Calculated properties

| formula | symmetry | system | lab value | theory | result |
|---|---|---|---|---|---|
| MgCl2 | - | nanosheet | - | DFT-r2SCAN | length of lattice vector a 3.626 Å; mean NN distance 2.500 Å; vertical height h between the lowest and highest atoms 2.734 Å |
| B2AsSb | P-4m2 | +1% biaxial strain in the (001) plane | - | DFT-PBE | length of lattice vector a 3.597 Å; c-axis length 5.032 Å; volumetric mass density 5.569 g/cm3; mean NN distance 2.168 Å; smallest first-neighbour distance of antimony 2.252 Å; longest Sb–neighbour distance in the first coordination sphere 2.252 Å |
| Ba2LaTaO6 | R-3 | -1.5% uniaxial strain along [0001] | - | DFT-PBE | length of lattice vector a 6.225 Å; c-axis length 14.72 Å; volumetric mass density 6.963 g/cm3; mean NN distance 2.204 Å; smallest first-neighbour distance of oxygen 2.019 Å; longest O–neighbour distance in the first coordination sphere 2.019 Å |
| In2GaAlSbAs3 | Cm | - | - | DFT-PBEsol | length of lattice vector a 14.11 Å; lattice parameter b 4.230 Å; c-axis length 7.336 Å; volumetric mass density 5.181 g/cm3; mean NN distance 2.547 Å; β angle of the conventional unit cell 100.0 degrees |
| CoNiSi4 | C2/m | -2.4% biaxial strain in the (001) plane | - | DFT-PBEsol | length of lattice vector a 12.21 Å; lattice parameter b 3.679 Å; c-axis length 6.666 Å; volumetric mass density 5.158 g/cm3; mean NN distance 2.273 Å; smallest first-neighbour distance of nickel 2.278 Å |
| InAlPAs | Pmm2 | -4.5% biaxial strain in the (001) plane | - | DFT-PBEsol | length of lattice vector a 3.885 Å; lattice parameter b 3.910 Å; c-axis length 6.045 Å; volumetric mass density 4.479 g/cm3; mean NN distance 2.416 Å; smallest first-neighbour distance of phosphorus 2.363 Å |
| C54-TiSi2 | - | - | a = 4.8, b = 8.27, c = 8.55 Å (quoted from Rosenkranz and Frommeyer, on the paper's own axes), density = 4.1 g/cm³ | DFT-PBEsol | length of lattice vector a 4.762 Å; lattice parameter b 8.182 Å; c-axis length 8.498 Å; volumetric mass density 4.174 g/cm3; mean NN distance 2.523 Å |
| Hf2Ti2Si3Ge | Pm | - | - | DFT-PBEsol | length of lattice vector a 5.136 Å; lattice parameter b 3.663 Å; c-axis length 7.241 Å; volumetric mass density 7.938 g/cm3; mean NN distance 2.521 Å; β angle of the conventional unit cell 110.6 degrees |